Within HSE06, a S-for-Se substitution (SSe) in tetragonal Ga2Se2Te (space group I4_1md) (1 in 12) is found to have a calculated widest gap near the Fermi level of 2.603 eV and a calculated gap between filled and empty levels of 2.603 eV.

karrooite (MgTi2O5) (space group Cmcm) was studied in HSE06, where its calculated widest gap near the Fermi level equals 4.483 eV and its calculated gap between filled and empty levels equals 4.483 eV. Measurements on it find a band gap of 3.4 eV (pseudobrookite).

Within HSE06, a Pb-for-As substitution (PbAs) in orthorhombic CsKAs2P (space group Fmmm) (1 in 12) is found to have a calculated widest gap near the Fermi level of 0.274 eV, a calculated gap between filled and empty levels of 0.274 eV, a net spin moment of the cell of 1 μB and a largest spin moment on one atom of 0.130 μB.

Within HSE06, a neutral V interstitial in CsInVCl6 (space group P312) (27-atom cell) (remark: not the ground state) is found to have a calculated widest gap near the Fermi level of 0.795 eV, a calculated gap between filled and empty levels of 0.559 eV, a net spin moment of the cell of 8 μB and a largest spin moment on one atom of 2.586 μB.

A C-for-S substitution (CS) (site 1 of 3) in monoclinic zirconium trisulphide (space group P2_1/m) (1 in 24) was studied in HSEsol, where its calculated widest gap near the Fermi level equals 1.591 eV and its calculated gap between filled and empty levels equals 1.591 eV. As measured, undoped ZrS3 (P21/m) has a band gap of 2.0 eV (roughly, at an unstated temperature).

A Pb-for-Y substitution (PbY) (site 1 of 2) in cubic yttrium sesquioxide (space group Ia-3) (1 in 16) was studied in HSEsol, where its calculated widest gap near the Fermi level equals 2.773 eV, its calculated gap between filled and empty levels equals 0.942 eV, its net spin moment of the cell equals 1 μB and its largest spin moment on one atom equals 0.223 μB. When undoped Y2O3 (Ia-3) is measured, the band gap is 5.6 eV (approximate).

A P-for-S substitution (PS) (site 4 of 8) in monoclinic ordered Cd0.5Zn0.5S (space group Pm) (1 in 16) was studied in HSE06, where its calculated widest gap near the Fermi level equals 1.367 eV, its calculated gap between filled and empty levels equals 0.000 eV, its net spin moment of the cell equals 1 μB and its largest spin moment on one atom equals 0.287 μB.

Within HSE06, a neutral Al-on-Se antisite defect (AlSe) (site 2 of 2) in orthorhombic CaAl2Se4 (space group Cccm) (28-atom cell) is found to have a calculated widest gap near the Fermi level of 1.292 eV, a calculated gap between filled and empty levels of 1.249 eV, a net spin moment of the cell of 1 μB and a largest spin moment on one atom of 0.212 μB.

hexagonal SrAl2As2 (space group P6_3/mmc) was studied in HSE06, where its calculated widest gap near the Fermi level equals 0.673 eV and its calculated gap between filled and empty levels equals 0.673 eV.

As substituting for Ge (site 2 of 2) in GeNO2 (space group Pm) (1 in 8) was studied in rVV10, where its calculated widest gap near the Fermi level equals 1.617 eV and its calculated gap between filled and empty levels equals 0.303 eV.

A neutral Ba vacancy (VBa) in tetragonal LiBaBi (space group P4/nmm) (24-atom cell) was studied in r2SCAN+rVV10, where its calculated widest gap near the Fermi level equals 0.696 eV and its calculated gap between filled and empty levels equals 0.000 eV.

A neutral Ba interstitial in Ba3NiN2O (space group P4/mmm) (28-atom cell) was studied in LC-ωPBE, where its calculated widest gap near the Fermi level equals 5.548 eV, its calculated gap between filled and empty levels equals 5.548 eV, its net spin moment of the cell equals 6 μB and its largest spin moment on one atom equals 1.229 μB.

Ti substituting for Sr in SrHfO3 (space group Pnma) (1 in 8) was studied in HSE06, where its calculated widest gap near the Fermi level equals 2.952 eV, its calculated gap between filled and empty levels equals 2.459 eV, its net spin moment of the cell equals 2 μB and its largest spin moment on one atom equals 1.530 μB. Experiment gives SrHfO3 (Pnma) a band gap of 6.1 eV (film, spectroscopic ellipsometry).

Within r2SCAN, a neutral F vacancy (VF) in α-PbO2-type manganous fluoride (24-atom cell) is found to have a calculated widest gap near the Fermi level of 0.923 eV and a calculated gap between filled and empty levels of 0.822 eV. In experiments on undoped MnF2 (phase not stated), the band gap is 9.9 eV (polymorph uncertain).

Within r2SCAN+rVV10, an As-for-O substitution (AsO) (next to 2 Ti) in orthorhombic barium metatitanate (space group Amm2) (1 in 24) (remark: doubtful) is found to have a calculated widest gap near the Fermi level of 0.539 eV. Measurements on undoped BaTiO3 (P4mm) find a band gap of 3.23 eV.

Within HSE06, a neutral Rb-on-Cs antisite defect (RbCs) (site 2 of 2) in monoclinic Cs2RbInI4 (space group P2/m) (32-atom cell) is found to have a calculated widest gap near the Fermi level of 3.663 eV and a calculated gap between filled and empty levels of 3.663 eV.

A neutral Sb-on-Hf antisite defect (SbHf) in tetragonal Hf2ZrNi4Sb4 (space group I-42m) (33-atom cell) was studied in r2SCAN, where its calculated widest gap near the Fermi level equals 0.423 eV and its calculated gap between filled and empty levels equals 0.000 eV.

A P-for-Se substitution (PSe) in monoclinic Cs2CaSe2 (space group C2/c) (1 in 12) was studied in HSE06, where its calculated widest gap near the Fermi level equals 1.561 eV, its calculated gap between filled and empty levels equals 1.561 eV and its net spin moment of the cell equals 1 μB.

Li2BeSiTe4 (space group I-4) was studied in DSH, where its calculated widest gap near the Fermi level equals 2.444 eV and its calculated gap between filled and empty levels equals 2.444 eV.

Within M11, a Zn-for-Bi substitution (ZnBi) in monoclinic Rb2LaBiSe4 (space group P2/m) (1 in 4) is found to have a calculated widest gap near the Fermi level of 5.689 eV, a calculated gap between filled and empty levels of 5.689 eV, a net spin moment of the cell of 1 μB and a largest spin moment on one atom of 0.295 μB.

Within PBEsol, KBaVF6 (space group P3m1) is found to have a calculated widest gap near the Fermi level of 4.291 eV and a calculated gap between filled and empty levels of 0.097 eV.

Within HSE06, trigonal Cd3Zn3Se2Te4 (space group P3m1) is found to have a calculated widest gap near the Fermi level of 1.117 eV and a calculated gap between filled and empty levels of 1.117 eV.

Within SG4, a neutral Ca interstitial in CaBi2ZrO6 (space group R3) (30-atom cell) is found to have a calculated widest gap near the Fermi level of 1.263 eV and a calculated gap between filled and empty levels of 1.263 eV.

triclinic Sc12Al4PO23 (space group P1) was studied in r2SCAN, where its calculated widest gap near the Fermi level equals 1.973 eV and its calculated gap between filled and empty levels equals 0.949 eV.